We ran r²SCAN on potassium tetrafluoroaluminate in R-3m (non-spin-polarized) and found that its average volume per atom is 15.8 Å3/atom. Experiment gives KAlF4 (P4/mbm) a volume of 13.04 Å³/atom (diffraction). When NaCuZrSe3 in Pnma is calculated with r²SCAN, the average volume per atom is 22.5 Å3/atom. We ran HSE06 on Ca2CdSb2 in Cmc21 and found that its average volume per atom is 30.1 Å3/atom. Experiment gives Ca2CdSb2 (Pnma) a volume of 29.25 Å³/atom (120 K, diffraction). We ran r²SCAN+rVV10 on BiI₂Br in C2/m and found that its average volume per atom is 39.6 Å3/atom. We ran r²SCAN+D4 on YScSe3 in Cmcm and found that its average volume per atom is 23.4 Å3/atom. We ran r²SCAN+rVV10 on HgB₂S₄ in P-1 and found that its average volume per atom is 21.7 Å3/atom. When OsRhIr2Al4 in P4/mmm is calculated with PBE, the average volume per atom is 13.7 Å3/atom. When YAB (YAB) in R32 is calculated with r²SCAN, the average volume per atom is 9.0 Å3/atom. When YAl3(BO3)4 (R32) is measured, the volume is 9.02 Å³/atom (diffraction).